Ga$_6$PAs$_5$ (space group P3m1, trigonal) by SCAN -> theoretical E$_g$^dir 1.091 eV
Hg4CdSeTe4 (space group I-4) by Stillinger-Weber (force field) -> average volume per atom 32.6 Å^3/atom
β-sodium hydrogen sulfate by r2SCAN -> minimum first-shell distance around H 1.004 angstrom, distance from H to its farthest first-shell neighbor 1.004 angstrom
ZnHgSTe (space group Pmm2), +4.5% shear strain between [100] and [001] by PET-OMat-S+D3(BJ) (machine-learned potential) -> strain energy 4.163 meV per atom, shear stress 1.113 GPa
Cd2ZnS2Se (space group I-4m2), +1% biaxial strain in the (001) plane, other dimensions held by Stillinger-Weber (force field) (remark: without LO-TO splitting) -> highest Γ-point phonon frequency 422 1/cm
Se (space group Pm-3m), +2.4% biaxial strain in the (001) plane by PBEsol -> average volume per atom 22.4 Å^3/atom; vs expt.: unstrained Se (P21/c): volume 30.13 Å³/atom (diffraction)
GeTiO$_4$ (space group P312, trigonal) by PBEsol (remark: doubtful) -> hole conductivity effective mass (directional harmonic mean) 2.479 m₀
HfTiO$_4$ (hafnium titanate) (space group P-4m2, tetragonal), fixed HfZrO$_4$ cell by HSE06+D3(BJ) -> theoretical E$_g$^dir 3.773 eV